Simulation summary

[PET-MAD-S 1.6 (machine-learned potential)] Ga2In2NSb3 (space group Cm), external pressure of 3 GPa (remark: without LO-TO splitting): top zone-centre optical mode = 575 cm^-1
[LDA] AlMo2Rh (space group Pmmm): D(E) averaged from about 0.2 eV below to about 0.2 eV above EF = 0.579 states/eV per atom, average band velocity magnitude at EF = 4.274 10⁵ m/s
[PBEsol] Al3P2Sb (space group P3m1), -0.8% uniaxial strain parallel to [11-20]: atomic volume = 23 A^3/atom
[LDA] cubic diamond (C): ε(0) = 6 [measured: static permittivity 5.7 (cubic)]
[WC] F6NbV (space group I4/mmm): D(E) averaged from about 0.4 eV below to about 0.4 eV above EF = 0.517 states/eV per atom, maximum local spin moment = 2.271 μB
[MS1] ordered Zr0.5Ti0.5PtSi (space group P-4m2): atomic volume = 18 A^3/atom
[PET-OMAD-S (machine-learned potential)] AlCuY2 (space group P4/mmm): arithmetic mean of the Voigt and Reuss shear moduli = 34.10 GPa, Hill-averaged Young's modulus = 86.98 GPa, elastic constant C11 = 94.98 GPa, elastic constant C12 = 45.26 GPa, elastic constant C13 = 52.39 GPa, elastic constant C33 = 91.11 GPa
[r2SCAN] Cs2Na2Mg4SbAs3 (space group I4mm), -1.2% biaxial strain in the (001) plane: unit cell dimension a = 6.343 Å, c-axis lattice parameter = 18.06 Å, theoretical density = 3.453 g cm⁻³, average distance from each atom to its closest neighbor = 2.956 Å, shortest Mg–neighbor distance in the first coordination shell = 2.660 Å, longest Mg–X distance (X = first-shell neighbor) = 3.292 Å
[MN15-L] Pd2PtAu (space group P4/mmm): D(E) averaged from about 0.2 eV below to about 0.2 eV above EF = 1.364 states/eV per atom, average band velocity magnitude at EF = 2.827 10⁵ m/s
[B1WC] Na2O2Sr (space group P-3m1): calculated smallest direct gap = 4.032 eV
[PBEsol] CoNi4Pt (space group P2/m) (remark: doubtful: it relaxed to a cell whose proportions differ from the given one's by over 8%): calculated energy band gap = 0.0 eV
[r2SCAN] NaBaTi2O6 (space group P4/mmm): atomic volume = 12 A^3/atom
[PBEsol] Au2Pt3Rh3Zn4 (space group I4/mmm), [001] axis strained by -2.4%, remaining dimensions unchanged: D(E) averaged from about 0.4 eV below to about 0.4 eV above EF = 0.699 states/eV per atom, strain-induced change in total energy = 6.315 meV/atom, uniaxial stress (+ tensile, − compressive) = -6.059 GPa
[vdW-DF3-opt1] Mo3In (space group P4/mmm), on the lattice of Ta3In: D(E) averaged from about 0.2 eV below to about 0.2 eV above EF = 0.726 states/eV per atom, average band velocity magnitude at EF = 3.015 10⁵ m/s
[PET-MAD-S 1.6 (machine-learned potential)] tetragonal S2Si (space group I-42d), -1.5% uniaxial strain parallel to [001]: strain-induced change in total energy = 0.413 meV/atom, uniaxial stress (+ tensile, − compressive) = -0.377 GPa
[rev-vdW-DF2] AgAuPt2Zr8 (space group I4/mmm) (remark: doubtful: it includes the strain energy of another functional's geometry): ΔEf = -0.5 eV per atom
[r2SCAN+rVV10] hexagonal FeGe, -3.6% uniaxial strain parallel to [1-100]: atomic volume = 14 A^3/atom [measured: unstrained FeGe (P213): volume 12.89 Å³/atom (diffraction)]
[r2SCAN] Al2As2GaP (space group I-4m2), +1.2% biaxial strain parallel to (001): strain-induced change in total energy = 2.421 meV/atom, direction-averaged in-plane stress σip (positive for tension) = 1.485 GPa
[PBEsol] BaNiZn (space group P-6m2) (remark: without LO-TO splitting): top zone-centre optical mode = 186 cm^-1
[PBEsol] HfO4Sn (space group Pmmm): ΔEf = -2.6 eV per atom
[r2SCAN] Al3SeS (space group P2/m): theoretical density = 3.117 g cm⁻³, average distance from each atom to its closest neighbor = 2.496 Å, unit cell dimension a = 6.132 Å, lattice parameter b = 3.462 Å, c-axis lattice parameter = 9.637 Å, interaxial angle β in the conventional cell = 90.55 °
[TM] Hf3P4Ta (space group P3m1): ΔEf = -1.2 eV per atom
[LDA] AgCuScY (space group P4mm): calculated energy band gap = 0.0 eV
[MACE-MPA-0 (machine-learned potential)] ZnCdAs2O7 (space group Cc) (remark: doubtful: the cell and its end members may not have kept one structure): excess enthalpy over a mechanical mixture of C2/c Zn2As2O7 and C2/c Cd2As2O7 = 11.31 meV/atom